Simulation summary

| Crystal | Symmetry | Case | experimental value | Theory | Remark | Result |
|---|---|---|---|---|---|---|
| Al2InN3 | I-4m2, No. 119 | -1.5% strain applied along the [110] axis | - | r²SCAN | - | lattice constant a 3.211 Å; lattice constant c 13.87 Å; density 4.898 g/cm³; mean distance to the nearest neighbour 1.942 Å; shortest distance from Al to its first shell of neighbours 1.901 Å; longest distance from Al to its first shell of neighbours 1.915 Å |
| InY2 | P63/mmc, No. 194 | +2.4% strain applied along the [1-100] axis | unstrained InY2 (P63/mmc): a = 5.36, c = 6.765 Å (powder) | r²SCAN | - | lattice constant a 5.468 Å; lattice constant c 6.765 Å; density 5.662 g/cm³; mean distance to the nearest neighbour 3.203 Å; shortest distance from Y to its first shell of neighbours 3.114 Å; longest distance from Y to its first shell of neighbours 3.667 Å |
| ScZrN2 | C2/m | - | - | r²SCAN | - | lattice constant a 4.544 Å; lattice constant b 4.550 Å; lattice constant c 4.527 Å; density 5.828 g/cm³; mean distance to the nearest neighbour 2.263 Å; mean distance from Sc to its 6 nearest neighbours 2.270 Å |
| Al2GaAs2Sb | I-4m2, No. 119 | external pressure of 6 GPa | - | r²SCAN | - | lattice constant a 4.029 Å; lattice constant c 17.10 Å; density 4.728 g/cm³; mean distance to the nearest neighbour 2.444 Å; shortest distance from As to its first shell of neighbours 2.419 Å; longest distance from As to its first shell of neighbours 2.426 Å |
| IrO2 | P42/mnm, No. 136 | +1.5% strain applied along the [001] axis | unstrained IrO2 (rutile, P42/mnm): a = 4.49, c = 3.14 Å; unstrained IrO2 (tetragonal, P42/mnm): density = 11.66 g/cm³ | r²SCAN | - | lattice constant a 4.465 Å; lattice constant c 3.209 Å; density 11.64 g/cm³; mean distance to the nearest neighbour 1.958 Å; shortest distance from Ir to its first shell of neighbours 1.958 Å; longest distance from Ir to its first shell of neighbours 2.004 Å |
| Sr2Se3 | I41md | at 2 GPa | - | HSE | - | lattice constant a 5.843 Å; lattice constant c 15.85 Å; density 5.059 g/cm³; mean distance to the nearest neighbour 2.770 Å; shortest distance from Se to its first shell of neighbours 2.381 Å; longest distance from Se to its first shell of neighbours 3.181 Å |
| ordered In0.2Ga0.8As0.4Sb0.6 | R3m, No. 160 | -1.5% strain applied along the [0001] axis | - | r²SCAN | - | lattice constant a 4.285 Å; lattice constant c 51.51 Å; density 5.528 g/cm³; mean distance to the nearest neighbour 2.552 Å; shortest distance from In to its first shell of neighbours 2.625 Å; longest distance from In to its first shell of neighbours 2.810 Å |
| ScBaB2O6 | R-3, No. 148 | - | - | GGA-PBEsol | - | lattice constant a 5.164 Å; lattice constant c 16.75 Å; density 3.863 g/cm³; mean distance to the nearest neighbour 1.585 Å |
| GaZn2Ag4 | Cmmm, No. 65 | - | - | r²SCAN | doubtful: the k-mesh, or the interpolation on it, may be too coarse | lattice constant a 7.168 Å; lattice constant b 8.138 Å; lattice constant c 4.082 Å |
| ZrSiC2 | P3m1, No. 156 | - | - | r²SCAN | - | lattice constant a 3.378 Å; lattice constant c 5.409 Å; density 4.452 g/cm³; mean distance to the nearest neighbour 1.954 Å; shortest distance from Si to its first shell of neighbours 1.851 Å; longest distance from Si to its first shell of neighbours 2.016 Å |
| NaBiTi2O6 | C2/m | - | Na0.5Bi0.5TiO3 (alloy, rhombohedral perovskite, R3c): density = 6.01 g/cm³ (ceramic, X-ray density, powder XRD Rietveld) | HSE | - | lattice constant a 10.80 Å; lattice constant b 5.404 Å; lattice constant c 5.643 Å; density 4.597 g/cm³; mean distance to the nearest neighbour 1.930 Å; β of the conventional cell 111.7 ° |
| CdBa2B2O6 | C2/m, No. 12 | - | a = 9.63 Å (on the paper's own axes) | HSE | - | lattice constant a 9.694 Å; lattice constant b 5.353 Å; lattice constant c 6.626 Å; density 5.548 g/cm³; mean distance to the nearest neighbour 1.709 Å; β of the conventional cell 118.5 ° |